Simulation summary

tantalum rhodium germanide (TaRhGe) (Pnma), element: Ge | r2SCAN, harmonic | softest optical mode frequency at the Γ point (r2SCAN, negative for an unstable mode): 85 1/cm | ω_max(Γ) (r2SCAN, no LO-TO splitting): 289 1/cm | lowest cell-doubling phonon frequency (r2SCAN, negative if imaginary): 56 1/cm | softest unstable phonon frequency calculated with the r2SCAN functional (negative, or 0 if there is none): 0 1/cm | phonon cutoff frequency from r2SCAN: 297 1/cm | average phonon frequency ⟨ω⟩ calculated with r2SCAN: 174 1/cm
Li-Pt-Be compound LiPt₂Be (Fm3̄m) | r2SCAN, harmonic | softest optical mode frequency at the Γ point (r2SCAN, negative for an unstable mode): 163 1/cm | ω_max(Γ) (r2SCAN, no LO-TO splitting): 524 1/cm | lowest cell-doubling phonon frequency (r2SCAN, negative if imaginary): 95 1/cm | softest unstable phonon frequency calculated with the r2SCAN functional (negative, or 0 if there is none): 0 1/cm | phonon cutoff frequency from r2SCAN: 541 1/cm | average phonon frequency ⟨ω⟩ calculated with r2SCAN: 280 1/cm
fluorite-type RhH₂, at: L | r2SCAN, harmonic | softest optical mode frequency at the Γ point (r2SCAN, negative for an unstable mode): 392 1/cm | ω_max(Γ) (r2SCAN, no LO-TO splitting): 1047 1/cm | lowest cell-doubling phonon frequency (r2SCAN, negative if imaginary): 92 1/cm | softest unstable phonon frequency calculated with the r2SCAN functional (negative, or 0 if there is none): 0 1/cm | phonon cutoff frequency from r2SCAN: 1230 1/cm | average phonon frequency ⟨ω⟩ calculated with r2SCAN: 593 1/cm
MgF2 (P-31m) | r2SCAN, harmonic | softest optical mode frequency at the Γ point (r2SCAN, negative for an unstable mode): 164 1/cm | ω_max(Γ) (r2SCAN, no LO-TO splitting): 475 1/cm | lowest cell-doubling phonon frequency (r2SCAN, negative if imaginary): 118 1/cm | softest unstable phonon frequency calculated with the r2SCAN functional (negative, or 0 if there is none): 0 1/cm | phonon cutoff frequency from r2SCAN: 622 1/cm | average phonon frequency ⟨ω⟩ calculated with r2SCAN: 327 1/cm [observed: MgF2 (rutile, P42/mnm): highest zone-centre phonon 511.2 cm⁻¹ (single crystal, 300 K, Raman spectroscopy)]
Y-Mg-In compound YMg₂In (P4/mmm) | r2SCAN, harmonic | softest optical mode frequency at the Γ point (r2SCAN, negative for an unstable mode): 102 1/cm | ω_max(Γ) (r2SCAN, no LO-TO splitting): 236 1/cm | lowest cell-doubling phonon frequency (r2SCAN, negative if imaginary): 57 1/cm | softest unstable phonon frequency calculated with the r2SCAN functional (negative, or 0 if there is none): 0 1/cm | phonon cutoff frequency from r2SCAN: 258 1/cm | average phonon frequency ⟨ω⟩ calculated with r2SCAN: 149 1/cm
thorium telluride (ThTe) (Pm3̄m) | r2SCAN+rVV10, harmonic | softest optical mode frequency at the Γ point (r2SCAN, negative for an unstable mode): 117 1/cm | ω_max(Γ) (r2SCAN, no LO-TO splitting): 117 1/cm | lowest cell-doubling phonon frequency (r2SCAN, negative if imaginary): 76 1/cm | softest unstable phonon frequency calculated with the r2SCAN functional (negative, or 0 if there is none): 0 1/cm | phonon cutoff frequency from r2SCAN: 132 1/cm | average phonon frequency ⟨ω⟩ calculated with r2SCAN: 102 1/cm
barium palladium telluride (Ba₂PdTe) (R3̄m) | r2SCAN+rVV10, harmonic | softest optical mode frequency at the Γ point (r2SCAN, negative for an unstable mode): 62 1/cm | ω_max(Γ) (r2SCAN, no LO-TO splitting): 115 1/cm | lowest cell-doubling phonon frequency (r2SCAN, negative if imaginary): 35 1/cm | softest unstable phonon frequency calculated with the r2SCAN functional (negative, or 0 if there is none): 0 1/cm | phonon cutoff frequency from r2SCAN: 139 1/cm | average phonon frequency ⟨ω⟩ calculated with r2SCAN: 74 1/cm
double perovskite MgLa₂GeO₆, element: La | r2SCAN, harmonic | softest optical mode frequency at the Γ point (r2SCAN, negative for an unstable mode): 43 1/cm | ω_max(Γ) (r2SCAN, no LO-TO splitting): 725 1/cm | lowest cell-doubling phonon frequency (r2SCAN, negative if imaginary): 65 1/cm | softest unstable phonon frequency calculated with the r2SCAN functional (negative, or 0 if there is none): 0 1/cm | phonon cutoff frequency from r2SCAN: 725 1/cm | average phonon frequency ⟨ω⟩ calculated with r2SCAN: 341 1/cm
radium calcium chloride (Ra₂CaCl₆) (P6̄2m) | r2SCAN+rVV10, harmonic | softest optical mode frequency at the Γ point (r2SCAN, negative for an unstable mode): 56 1/cm | ω_max(Γ) (r2SCAN, no LO-TO splitting): 236 1/cm | lowest cell-doubling phonon frequency (r2SCAN, negative if imaginary): 16 1/cm | softest unstable phonon frequency calculated with the r2SCAN functional (negative, or 0 if there is none): 0 1/cm | phonon cutoff frequency from r2SCAN: 239 1/cm | average phonon frequency ⟨ω⟩ calculated with r2SCAN: 129 1/cm
L21 InCu₂La | r2SCAN, harmonic | softest optical mode frequency at the Γ point (r2SCAN, negative for an unstable mode): 80 1/cm | ω_max(Γ) (r2SCAN, no LO-TO splitting): 152 1/cm | lowest cell-doubling phonon frequency (r2SCAN, negative if imaginary): 7 1/cm | r2SCAN frequency of the most unstable phonon mode (negative, or 0 if no mode is imaginary): 0 1/cm | phonon cutoff frequency from r2SCAN: 154 1/cm | average phonon frequency ⟨ω⟩ calculated with r2SCAN: 96 1/cm
sodium zinc phosphide (NaZn₄P₃) (R3̄m) | r2SCAN, harmonic | softest optical mode frequency at the Γ point (r2SCAN, negative for an unstable mode): 47 1/cm | ω_max(Γ) (r2SCAN, no LO-TO splitting): 333 1/cm | lowest cell-doubling phonon frequency (r2SCAN, negative if imaginary): -19 1/cm | softest unstable phonon frequency calculated with the r2SCAN functional (negative, or 0 if there is none): -19 1/cm | phonon cutoff frequency from r2SCAN: 363 1/cm
gadolinium fluoride (GdF₃) (P6₃/mmc) | harmonic phonons (r2SCAN, with PBEsol's Born charges) | softest optical mode frequency at the Γ point (r2SCAN, negative for an unstable mode): 61 1/cm | ω_max(Γ) (r2SCAN, no LO-TO splitting): 483 1/cm | lowest cell-doubling phonon frequency (r2SCAN, negative if imaginary): -68 1/cm | softest unstable phonon frequency calculated with the r2SCAN functional (negative, or 0 if there is none): -133 1/cm | phonon cutoff frequency from r2SCAN: 497 1/cm
cesium rubidium silver antimonide (Cs₂RbAg₃Sb₂) (R3̄m), element: Rb | r2SCAN, harmonic | softest optical mode frequency at the Γ point (r2SCAN, negative for an unstable mode): 25 1/cm | ω_max(Γ) (r2SCAN, no LO-TO splitting): 193 1/cm | lowest cell-doubling phonon frequency (r2SCAN, negative if imaginary): 8 1/cm | softest unstable phonon frequency calculated with the r2SCAN functional (negative, or 0 if there is none): -8 1/cm | phonon cutoff frequency from r2SCAN: 198 1/cm
lanthanum nickel iodide (La₂Ni₂I) (P2₁/m) | r2SCAN+rVV10, harmonic | softest optical mode frequency at the Γ point (r2SCAN, negative for an unstable mode): 24 1/cm | ω_max(Γ) (r2SCAN, no LO-TO splitting): 243 1/cm | lowest cell-doubling phonon frequency (r2SCAN, negative if imaginary): 14 1/cm | softest unstable phonon frequency calculated with the r2SCAN functional (negative, or 0 if there is none): 0 1/cm | phonon cutoff frequency from r2SCAN: 244 1/cm | average phonon frequency ⟨ω⟩ calculated with r2SCAN: 106 1/cm
skutterudite Co₂Ge₃Se₃, element: Ge | r2SCAN+rVV10, harmonic | softest optical mode frequency at the Γ point (r2SCAN, negative for an unstable mode): 83 1/cm | ω_max(Γ) (r2SCAN, no LO-TO splitting): 324 1/cm | lowest cell-doubling phonon frequency (r2SCAN, negative if imaginary): 61 1/cm | softest unstable phonon frequency calculated with the r2SCAN functional (negative, or 0 if there is none): 0 1/cm | phonon cutoff frequency from r2SCAN: 331 1/cm | average phonon frequency ⟨ω⟩ calculated with r2SCAN: 202 1/cm
thorium bismuth antimonide (Th₂BiSb) (P4/mmm) | r2SCAN, harmonic | softest optical mode frequency at the Γ point (r2SCAN, negative for an unstable mode): 33 1/cm | ω_max(Γ) (r2SCAN, no LO-TO splitting): 145 1/cm | lowest cell-doubling phonon frequency (r2SCAN, negative if imaginary): 27 1/cm | softest unstable phonon frequency calculated with the r2SCAN functional (negative, or 0 if there is none): 0 1/cm | phonon cutoff frequency from r2SCAN: 145 1/cm | average phonon frequency ⟨ω⟩ calculated with r2SCAN: 92 1/cm